We ran r²SCANh on NaH in Fm-3m and found that its cell volume per atom is 14 A^3/atom. Experimentally, it has a volume of 14.53 Å³/atom (diffraction).
We ran a test of r²SCAN's magnetic order (no splitting calculated) on V4SiTe4Se4 in F-43m (remark: not an altermagnet) and found that its average altermagnetic spin splitting (HSE06) is 0.000 eV.